Computed values

With HSE06, we obtain for ordered Sc0.25Ga0.5Al0.25N [Cmmm, No. 65] (+3% biaxial (010) strain at constant perpendicular cell length) a calculated direct gap Eg,dir of 1.383 eV, a total energy per atom referenced to zero strain of 25.75 meV atom⁻¹ and a mean in-plane stress σ∥ (positive = tensile) of 13.31 GPa.

Measurements on unstrained Cu2ZnGeSe4 (I-4) find a band gap of 1.38 eV (powder, diffuse reflectance). With HSE06, we obtain for stannite copper zinc germanium selenide (ε_biax = +1% in the (001) plane) a calculated direct gap Eg,dir of 0.849 eV, a total energy per atom referenced to zero strain of 1.102 meV atom⁻¹ and a mean in-plane stress σ∥ (positive = tensile) of 0.792 GPa.

Calculations on AgS2Sc [P3m1, No. 156] with SevenNet-0 (machine-learned potential) (remark: without LO-TO splitting) yield a highest-frequency Γ mode without LO–TO splitting of 315 cm⁻¹.

Calculations on NiGa2Al6 [P-62m] with HSE06 yield a lowest zone-center optical phonon frequency (negative if imaginary) of 96.82 cm⁻¹.

With r2SCAN, we obtain for BeTe4Zn3 [Pm, No. 6] a lowest zone-center optical phonon frequency (negative if imaginary) of 45.71 cm⁻¹, a direction-averaged optical dielectric constant of 7.453 and a mean long-wavelength refractive index of 2.730.

Calculations on Al3GaIn2N6 [P31m, No. 157] with evGW0@PBEsol yield a calculated direct gap Eg,dir of 2.705 eV.

Calculations on HfNiPtPd [Pmmm] with SevenNet-l3i5 (machine-learned potential) (remark: without LO-TO splitting) yield a highest-frequency Γ mode without LO–TO splitting of 224 cm⁻¹.

Calculations on Ir2RuW [Ama2, No. 40] with HSE03+SOC yield a calculated energy gap of 0.00 eV.